## zinc telluride (ZnTe)
DFT-LDA results
V/N: 27 Å3/atom
experimental value: volume 28.22 Å³/atom (diffraction)

## RuTiO4(100) surface [Cmmm, #65], 9.7 Å slab
WC results
D(E) averaged from about 0.2 eV below to about 0.2 eV above EF: 0.768 states/eV per atom

## Cs2LiInCl4 [P4mm], Se substituting for Cl (next to 1 Li), 1 in 16
SCAN results
remark: doubtful: it includes the strain energy of another functional's geometry
substitution energy E_sub: 3.5 eV

## indium monotelluride (InTe) [P63/mmc, #194], 2D sheet, 1L nanosheet
r2SCAN+D3(BJ) results
valence band maximum below the vacuum level: 5.7 eV

## RuLaSr2O6 [R-3, #148]
r2SCAN+D3(BJ) results
remark: not the ground state
largest on-site spin moment: 1.639 μB

## Cd3ZnS4 [Cm, #8], neutral Zn-on-Cd antisite (site 1 of 3), 32-atom simulation cell
B3LYP results
theoretical largest spacing between adjacent energy levels near the Fermi level: 2.637 eV
theoretical E_gap (HOMO-LUMO): 2.637 eV

## Mg4Ca2As3N [Cm, #8]
PET-MAD-S 1.6 (machine-learned potential) results
formation energy: -1.0 eV atom⁻¹

## beta-Si3N4 [P63/m], neutral H interstitial, 28-atom cell, Si-rich
DFT (PBEsol) results
ΔEf: 3.5 eV